Simulation summary

crystal, space group, system, theory, result, measured
MgGa2Se3Te, P1, +1.5% uniaxial strain along [010], TASK, theoretical band-gap energy 3.12 eV, -
wurtzite indium(III) phosphide, -, +0.75% uniaxial strain along [1-100], PET-MAD-S 1.6 (machine-learned potential), atomic volume 25.8 Å^3/atom, unstrained InP (F-43m): volume 25.03 Å³/atom (diffraction)
cubic Zn7Hf, "Fm-3m, no. 225", -, DFT (r2SCAN), atomic volume 15.6 Å^3/atom, -
trigonal potassium lutetium sulfide, "P-3m1, no. 164", -, CAM-B3LYP, theoretical band-gap energy 6.34 eV, "KLuS2 (R-3m): optical gap 4.03 eV (at room temperature, by photoluminescence excitation, on Eu-doped single-crystalline platelets)"
B-type scandium(III) oxide, "C2/m, no. 12", +1.5% uniaxial strain along [001], rMS-RPBEl, theoretical min. direct gap 4.173 eV, unstrained Sc2O3 (Ia-3): band gap 5.9 eV (single crystal)
NbWSi2C4, P3m1, -, DFT (r2SCAN), formation energy 0.05 eV per atom, -
L12 Ni3Mn, "Pm-3m, no. 221", "+2% uniaxial strain along [001], other dimensions held", DFT (r2SCAN), nearest-neighbor distance averaged over all atoms 2.509 Å; smallest first-neighbour distance of nickel 2.509 Å; d_max from Ni to its first coordination shell 2.534 Å, -
trigonal InAgAu2Co, "P3m1, no. 156", -, PBEsol+DMFT, largest paramagnetic-state d-shell local moment at long times 1.420 μB; max. d-shell μ_inst 1.766 μB; mass enhancement m*/m 4.619, -
orthorhombic Na2KSbS2Se2, "Fmm2, no. 42", -, HSE12s, theoretical band-gap energy 2.76 eV, -
monoclinic PtSBr2, "P2_1/m, no. 11", -, HISS, theoretical band-gap energy 2.50 eV, -
rhombohedral CrNiF6, "R-3, no. 148", -, DFT (r2SCAN), atomic volume 11.4 Å^3/atom, -
Rb2Po, I4/mmm, -, DFT (r2SCAN), atomic volume 55.6 Å^3/atom, -